Q: What does MACE-MPA-0 (machine-learned potential) give for the (100) surface of CuBiO3 (space group Pnma) (13.2 Å film)?
A: The surface energy is 0.28 J/m².

Task: estimate the r2SCAN result for Pd2Ni2AgIn5 (space group P3m1).
Answer: density of states within about 0.2 eV of the Fermi level 0.409 states/eV per atom

Q: What does r2SCAN give for a neutral Ba vacancy in BaAgSi (space group Immm) (24-atom cell)?
A: The mean outward shift of the defect site's first shell of neighbours is 0.014 Å and the largest shift of a host atom is 0.222 Å.

Task: estimate the r2SCAN result for CuZrF6 (space group C2/m).
Answer: volume 15.9 Å³ per atom

Q: What does vdW-DF-cx give for silicon on the boron site (Si$_{\mathrm{B}}$) in CdB$_{2}$GeO$_{6}$ (space group No. 148) (1 in 8)?
A: The computed widest gap near the Fermi level is 2.878 eV and the computed gap between filled and empty levels is 0.000 eV.

Q: What does r2SCAN give for ordered YGa$_{0.2}$Al$_{0.8}$ (101) (space group No. 123) (10.5 Å film)?
A: The mean distance to the nearest neighbour is 3.040 Å, the distance between the film's outermost nuclei is 9.496 Å and the shortest distance between two atoms is 2.939 Å.

Task: estimate the PBEsol result for the (001) surface of Hf2WTiO8 (space group Immm) (10.1 Å film).
Answer: density of states within about 0.2 eV of the Fermi level 0.335 states/eV per atom, spin polarisation near the Fermi level 52.21 % and largest spin moment on one atom 0.980 μB

Task: estimate the MACE-MPA-0 (machine-learned potential) result for Cl substituting for Te in Cu2HgGeSe2Te2 (space group C2) (1 in 8).
Answer: substitution energy -0.36 eV

Task: estimate the r2SCAN result for copper on the palladium site (Cu$_{\mathrm{Pd}}$) in Na$_{2}$PdNiO$_{4}$ (space group No. 10) (25% Cu) (remark: doubtful: two programs disagree under PBEsol).
Answer: density of states within about 0.4 eV of the Fermi level 0.186 states/eV per atom and net spin moment of the cell 8.985 μB

Task: estimate the r2SCAN result for a thin film exposing the (100) face of YPd$_{2}$Au$_{8}$ (about 7 Å thick (on the ordered crystal's own axes), with Li for the outermost Au).
Answer: work function 3.85 eV

Task: estimate the HSE12 result for La$_{2}$Y$_{3}$ (11-20) (space group No. 166) (5.4 Å film).
Answer: work function 2.81 eV

Task: estimate the r2SCAN result for URuGa (10-10) (space group No. 189) (11.6 Å film).
Answer: density of states within about 0.2 eV of the Fermi level 1.062 states/eV per atom, spin polarisation near the Fermi level 26.11 % and largest spin moment on one atom 2.089 μB

Q: What does r2SCAN give for a neutral missing phosphorus atom (V$_{\mathrm{P}}$) (site 3 of 4) in ordered AlP$_{0.8}$Sb$_{0.2}$ (space group No. 8) (30-atom cell, from the pure elements)?
A: The formation energy is 4.80 eV.

Q: What does PBEsol give for Fe4Co8In3Ga (space group Pm-3m)?
A: The volume is 12.3 Å³ per atom.

Task: estimate the r2SCAN+rVV10 result for MnPt$_{2}$Zn$_{8}$ (010) (space group No. 71) (10.5 Å film) (remark: not the ground state).
Answer: density of states within about 0.2 eV of the Fermi level 0.328 states/eV per atom and largest spin moment on one atom 4.093 μB

Task: estimate the r2SCAN result for the neutral oxygen interstitial (O$_{\mathrm{i}}$) in Rh$_{3}$Zn (space group No. 139) (32-atom cell, Zn-rich).
Answer: formation energy 1.35 eV

Q: What does PBEsol give for Ru$_{2}$Ir$_{2}$Co (11-20) (space group No. 160) (6.7 Å film)?
A: The mean distance to the nearest neighbour is 2.501 Å, the distance between the film's outermost nuclei is 5.122 Å and the shortest distance between two atoms is 2.377 Å.

Q: What does PBEsol give for Sb substituting for Cu in L10 AuCu (space group P4/mmm) (1 in 16)?
A: The substitution energy is 0.85 eV.

Task: estimate the r2SCAN result for neutral antisite titanium on the zirconium sublattice (Ti$_{\mathrm{Zr}}$) in Ti$_{4}$Zr$_{2}$C$_{5}$ (space group No. 166) (33-atom cell).
Answer: mean outward shift of the defect site's first shell of neighbours -0.037 Å and largest shift of a host atom 0.079 Å

Task: estimate the TM result for lead on the tantalum site (Pb$_{\mathrm{Ta}}$) in TaMnIr$_{2}$ (space group No. 123) (1 in 8) (remark: doubtful: it includes the strain energy of another functional's geometry).
Answer: substitution energy 2.93 eV

Measurements on Cd2P3I (Cc) find a band gap of 1.83 eV.
Task: estimate the HSEsol result for Cd2P3I (space group C2/c).
Answer: computed smallest direct gap 2.238 eV

Q: What does r2SCAN+SOC give for titanium on the tantalum site (Ti$_{\mathrm{Ta}}$) (6-fold site) in Ta$_{4}$AlC$_{3}$ MAX phase (12.5% Ti)?
A: The density of states within about 0.4 eV of the Fermi level is 0.245 states/eV per atom.

Task: estimate the PBEsol result for PrSn$_{2}$ (100) (space group No. 65) (4.5 Å film).
Answer: work function 3.24 eV

Q: What does r2SCAN give for AgCo$_{3}$CuAl$_{3}$ (space group No. 99)?
A: The density of states within about 0.4 eV of the Fermi level is 0.430 states/eV per atom, the spin polarisation near the Fermi level is -40.24 % and the largest spin moment on one atom is 1.928 μB.